DFT results

D023 MnPd3 in I4/mmm
functional: r2SCAN
cell volume per atom: 14.9 A^3/atom
observed: volume 14.83 Å³/atom (diffraction)

trigonal magnesium niobate (MgNb₂O₆) in P-3, #147
functional: r2SCAN
cell volume per atom: 11.7 A^3/atom
observed: MgNb2O6 (Pbcn): volume 11.31 Å³/atom (diffraction)

monoclinic HgAl₂SiO₆ in C2, #5
functional: r2SCAN
cell volume per atom: 10.8 A^3/atom

Ra3Ga3NbSi2O14 in P321
functional: r2SCAN
cell volume per atom: 14.8 A^3/atom

tetragonal Sr₂Zr₁₁CdAl₂Bi₂ in I4/mmm, #139
functional: PBEsol
cell volume per atom: 23.5 A^3/atom

orthorhombic Li₃CuO₂ in Ibam, #72
functional: r2SCAN
cell volume per atom: 9.1 A^3/atom

cubic LiMgCuAl in F-43m, #216
functional: r2SCAN
cell volume per atom: 14.6 A^3/atom

CsCdAl2As3 in Ama2
functional: r2SCAN
cell volume per atom: 26.9 A^3/atom